Computed values

## Fe2Ru3Ni3 [Pmmm], -1.2% [010] uniaxial strain
DFT (PBE) results
net magnetic moment μ: 0.78 μB per atom

## Mg4MnO5 [R-3m]
rigid-ion Morse (force field) results
mean atomic volume: 9.8 Å^3/atom

## Mn4Hg3Pd [Im-3m]
r2SCAN meta-GGA results
remark: doubtful: it includes the strain energy of another functional's geometry
ΔHf: 0.01 eV per atom

## CoNiCu [Cm], -1% uniaxial strain along [010]
DFT (PBEsol) results
density of states N(E) averaged over approximately EF ± 0.2 eV: 1.092 states/eV per atom
spin polarization near EF: -68.98 %
largest local spin magnetic moment μ_spin: 1.621 μB
E_strained − E_unstrained: 0.809 meV atom⁻¹
σ_uniaxial (tensile > 0): -2.499 GPa

## GeSb2Se4 [I-4m2]
LAK results
mean atomic volume: 27.7 Å^3/atom

## CuAl3 [R-3m]
DFT (PBE) results
remark: doubtful
density of states N(E) averaged over approximately EF ± 0.2 eV: 0.415 states/eV per atom
average Fermi velocity: 9.182 10⁵ m/s

## trigonal Te [P3121]
DFT (PBE) results
mean atomic volume: 34.4 Å^3/atom
experimental value: volume = 33.77 Å³/atom (diffraction)

## Ba3ZrHf2O9 [P4/mmm], at the lattice parameters of Pb3ZrHf2O9
DFT-LDA results
average nearest-neighbor distance ⟨dNN⟩: 2.210 angstrom
mean bond length between the Ba site and its 12 nearest neighbours: 2.892 angstrom